{"formula": "CoAgAl", "sg": "I4mm", "xc": "DFT-PBEsol", "c13 [GPa]": 126.1, "c33 [GPa]": 173.9, "c44 [GPa]": 87.21, "free-carrier plasma energy averaged over all directions [eV]": 4.577, "intraband plasma energy for polarisation parallel to the basal plane [eV]": 4.541, "Drude plasma frequency for light polarized along c [eV]": 4.649}
{"formula": "ordered AlSb₀.₂₅As₀.₇₅", "sg": "P3m1", "xc": "DFT (LDA)", "c13 [GPa]": 33.05, "c33 [GPa]": 144.4, "c44 [GPa]": 30.80, "Poisson's ratio ν_H in the Hill approximation": 0.265, "Vickers hardness (empirical model) [GPa]": 5.769, "longitudinal acoustic velocity (polycrystalline average) [km s⁻¹]": 5.484}
{"formula": "Al3P2As", "sg": "P3m1", "xc": "DFT-PBEsol", "c13 [GPa]": 43.67, "c33 [GPa]": 157.6, "c44 [GPa]": 38.37}
{"formula": "PbCdI₄", "sg": "P3m1", "xc": "DFT (LDA)", "c13 [GPa]": 10.39, "c33 [GPa]": 23.15, "c44 [GPa]": 6.41, "Poisson's ratio ν_H in the Hill approximation": 0.297}
{"formula": "Pb2ZrTiO6", "sg": "P4/mmm", "case": "started as P4/mmm", "xc": "DFT-PBE", "c13 [GPa]": 101.1, "c33 [GPa]": 280.9, "c44 [GPa]": 77.01, "Poisson's ratio ν_H in the Hill approximation": 0.282, "longitudinal acoustic velocity (polycrystalline average) [km s⁻¹]": 5.876, "polycrystalline shear wave velocity [km s⁻¹]": 3.236}
{"formula": "In₂AlP₂As", "sg": "P3m1", "xc": "DFT-PBEsol", "c13 [GPa]": 38.43, "c33 [GPa]": 130.3, "c44 [GPa]": 28.65, "Poisson's ratio ν_H in the Hill approximation": 0.290, "Vickers hardness (empirical model) [GPa]": 5.019, "longitudinal acoustic velocity (polycrystalline average) [km s⁻¹]": 5.029}
{"formula": "Al₂MoO₆", "sg": "P4₂/mnm", "xc": "DFT (r2SCAN)", "c13 [GPa]": 141.5, "c33 [GPa]": 516.1, "c44 [GPa]": 143.9, "Poisson's ratio ν_H in the Hill approximation": 0.256, "longitudinal acoustic velocity (polycrystalline average) [km s⁻¹]": 9.366, "polycrystalline shear wave velocity [km s⁻¹]": 5.360}
{"formula": "MoSeTe", "sg": "R3m", "xc": "rev-vdW-DF2", "c13 [GPa]": 15.66, "c33 [GPa]": 45.27, "c44 [GPa]": 16.30, "Poisson's ratio ν_H in the Hill approximation": 0.227}
{"formula": "HgZnS2", "sg": "P3m1", "xc": "DFT-PBEsol", "c13 [GPa]": 47.61, "c33 [GPa]": 128.3, "c44 [GPa]": 19.88, "Poisson's ratio ν_H in the Hill approximation": 0.348, "longitudinal acoustic velocity (polycrystalline average) [km s⁻¹]": 3.948, "polycrystalline shear wave velocity [km s⁻¹]": 1.907}
{"formula": "Al4P2AsSb", "sg": "P-42m", "xc": "DFT (LDA)", "c13 [GPa]": 55.34, "c33 [GPa]": 113.7, "c44 [GPa]": 54.00, "Poisson's ratio ν_H in the Hill approximation": 0.262, "Vickers hardness (empirical model) [GPa]": 6.400, "longitudinal acoustic velocity (polycrystalline average) [km s⁻¹]": 6.236}
{"formula": "NbSSe", "sg": "R3m", "case": "on the lattice of MoSSe", "xc": "optB88-vdW", "c13 [GPa]": 17.54, "c33 [GPa]": 59.90, "c44 [GPa]": 6.23, "Poisson's ratio ν_H in the Hill approximation": 0.321}
{"formula": "Al4P3As", "sg": "I-42m", "xc": "rSCAN", "c13 [GPa]": 64.38, "c33 [GPa]": 132.8, "c44 [GPa]": 64.95, "Poisson's ratio ν_H in the Hill approximation": 0.258, "Vickers hardness (empirical model) [GPa]": 7.589, "longitudinal acoustic velocity (polycrystalline average) [km s⁻¹]": 7.530}
{"formula": "Pb2CdS3", "sg": "P-3m1", "xc": "DFT-PBE", "c13 [GPa]": 43.89, "c33 [GPa]": 87.64, "c44 [GPa]": 26.15, "Poisson's ratio ν_H in the Hill approximation": 0.331, "longitudinal acoustic velocity (polycrystalline average) [km s⁻¹]": 3.571, "polycrystalline shear wave velocity [km s⁻¹]": 1.795}
{"formula": "Sc₂O₂Se", "sg": "I4/mmm", "xc": "AM05", "c13 [GPa]": 37.04, "c33 [GPa]": 179.2, "c44 [GPa]": 5.67}
{"formula": "ZrWC₂", "sg": "P-6m2", "xc": "DFT-PBEsol", "c13 [GPa]": 133.7, "c33 [GPa]": 722.5, "c44 [GPa]": 80.15, "Poisson's ratio ν_H in the Hill approximation": 0.294, "longitudinal acoustic velocity (polycrystalline average) [km s⁻¹]": 6.532, "polycrystalline shear wave velocity [km s⁻¹]": 3.531}
{"formula": "Zn6SSe5", "sg": "R3", "xc": "DFT (r2SCAN)", "c13 [GPa]": 37.80, "c33 [GPa]": 130.6, "c44 [GPa]": 25.41, "Poisson's ratio ν_H in the Hill approximation": 0.303, "longitudinal acoustic velocity (polycrystalline average) [km s⁻¹]": 4.584, "polycrystalline shear wave velocity [km s⁻¹]": 2.437}
{"formula": "CuO", "sg": "P6₃mc", "xc": "DFT-PBEsol", "c13 [GPa]": 143.8, "c33 [GPa]": 278.8, "c44 [GPa]": 18.23, "Poisson's ratio ν_H in the Hill approximation": 0.437, "longitudinal acoustic velocity (polycrystalline average) [km s⁻¹]": 5.431, "polycrystalline shear wave velocity [km s⁻¹]": 1.814, "measured": "CuO (C2/c): Poisson's ratio 0.31 (polycrystal, measured elastic data extrapolated to full density)"}
{"formula": "GaAl₂B₂N₅", "sg": "R3m", "xc": "DFT-PBE", "c13 [GPa]": 91.67, "c33 [GPa]": 592.3, "c44 [GPa]": 106.4, "Poisson's ratio ν_H in the Hill approximation": 0.302, "Vickers hardness (empirical model) [GPa]": 15.50, "longitudinal acoustic velocity (polycrystalline average) [km s⁻¹]": 9.543}
{"formula": "ordered Ta₀.₅Nb₀.₅C", "sg": "P-6m2", "xc": "DFT-PBEsol", "c13 [GPa]": 186.4, "c33 [GPa]": 616.3, "c44 [GPa]": 99.48, "Poisson's ratio ν_H in the Hill approximation": 0.296, "longitudinal acoustic velocity (polycrystalline average) [km s⁻¹]": 6.867, "polycrystalline shear wave velocity [km s⁻¹]": 3.693}
{"formula": "Al2PAs", "sg": "R3m", "xc": "DFT-PBEsol", "c13 [GPa]": 42.18, "c33 [GPa]": 153.4, "c44 [GPa]": 37.42, "Poisson's ratio ν_H in the Hill approximation": 0.273, "Vickers hardness (empirical model) [GPa]": 6.417, "longitudinal acoustic velocity (polycrystalline average) [km s⁻¹]": 6.659}
{"formula": "PtCuSn₂", "sg": "P-3m1", "xc": "WC", "c13 [GPa]": 85.50, "c33 [GPa]": 185.9, "c44 [GPa]": 60.91, "Poisson's ratio ν_H in the Hill approximation": 0.358, "longitudinal acoustic velocity (polycrystalline average) [km s⁻¹]": 3.883, "polycrystalline shear wave velocity [km s⁻¹]": 1.826}
{"formula": "Ta₂Cu", "sg": "P4/mmm", "xc": "DFT-PBE", "c13 [GPa]": 125.2, "c33 [GPa]": 233.5, "c44 [GPa]": 41.06, "Poisson's ratio ν_H in the Hill approximation": 0.366, "longitudinal acoustic velocity (polycrystalline average) [km s⁻¹]": 4.174, "polycrystalline shear wave velocity [km s⁻¹]": 1.921}
{"formula": "Be5S4Se", "sg": "I-4m2", "xc": "DFT (LDA)", "c13 [GPa]": 69.35, "c33 [GPa]": 168.1, "c44 [GPa]": 86.48, "Poisson's ratio ν_H in the Hill approximation": 0.224, "longitudinal acoustic velocity (polycrystalline average) [km s⁻¹]": 8.141, "polycrystalline shear wave velocity [km s⁻¹]": 4.856}
{"formula": "TaVC₂", "sg": "P4/mmm", "xc": "DFT (r2SCAN)", "c13 [GPa]": 127.9, "c33 [GPa]": 709.2, "c44 [GPa]": 195.8, "Poisson's ratio ν_H in the Hill approximation": 0.215, "longitudinal acoustic velocity (polycrystalline average) [km s⁻¹]": 7.748, "polycrystalline shear wave velocity [km s⁻¹]": 4.667}
{"formula": "YGa₂N₃", "sg": "P-3m1", "xc": "DFT-PBE", "c13 [GPa]": 81.64, "c33 [GPa]": 368.9, "c44 [GPa]": 73.67, "Poisson's ratio ν_H in the Hill approximation": 0.320, "longitudinal acoustic velocity (polycrystalline average) [km s⁻¹]": 6.443, "polycrystalline shear wave velocity [km s⁻¹]": 3.313}
{"formula": "chalcopyrite MgSnAs₂", "sg": "I-42d", "xc": "r²SCAN+D3(BJ)", "c13 [GPa]": 46.35, "c33 [GPa]": 76.07, "c44 [GPa]": 35.76, "Poisson's ratio ν_H in the Hill approximation": 0.306, "longitudinal acoustic velocity (polycrystalline average) [km s⁻¹]": 4.479, "polycrystalline shear wave velocity [km s⁻¹]": 2.370}
{"formula": "ordered Sc₀.₅In₀.₅N", "sg": "P-4m2", "xc": "revPBE", "c13 [GPa]": 104.2, "c33 [GPa]": 151.6, "c44 [GPa]": 61.34, "Poisson's ratio ν_H in the Hill approximation": 0.340, "longitudinal acoustic velocity (polycrystalline average) [km s⁻¹]": 6.029, "polycrystalline shear wave velocity [km s⁻¹]": 2.968}
{"formula": "YGaN₂", "sg": "P3m1", "xc": "DFT-PBEsol", "c13 [GPa]": 104.9, "c33 [GPa]": 204.0, "c44 [GPa]": 26.56, "Poisson's ratio ν_H in the Hill approximation": 0.366, "longitudinal acoustic velocity (polycrystalline average) [km s⁻¹]": 5.871, "polycrystalline shear wave velocity [km s⁻¹]": 2.700}
{"formula": "ordered AlAs₀.₅Sb₀.₅", "sg": "P-4m2", "xc": "DFT-PBEsol", "c13 [GPa]": 46.65, "c33 [GPa]": 92.16, "c44 [GPa]": 42.48, "Poisson's ratio ν_H in the Hill approximation": 0.272, "Vickers hardness (empirical model) [GPa]": 5.049, "longitudinal acoustic velocity (polycrystalline average) [km s⁻¹]": 5.154}
{"formula": "ordered InTe₀.₅Se₀.₅", "sg": "P6₃mc", "xc": "r²SCAN+D3(BJ)", "c13 [GPa]": 10.10, "c33 [GPa]": 30.51, "c44 [GPa]": 7.91, "Poisson's ratio ν_H in the Hill approximation": 0.264}
{"formula": "Al₄TeSeS₂", "sg": "P3m1", "xc": "PBE+D3(BJ)", "c13 [GPa]": 10.58, "c33 [GPa]": 37.33, "c44 [GPa]": 9.89}
{"formula": "TiSiC₂", "sg": "P3m1", "xc": "DFT-PBE", "c13 [GPa]": 104.6, "c33 [GPa]": 327.2, "c44 [GPa]": 45.29, "Poisson's ratio ν_H in the Hill approximation": 0.312, "longitudinal acoustic velocity (polycrystalline average) [km s⁻¹]": 8.990, "polycrystalline shear wave velocity [km s⁻¹]": 4.695}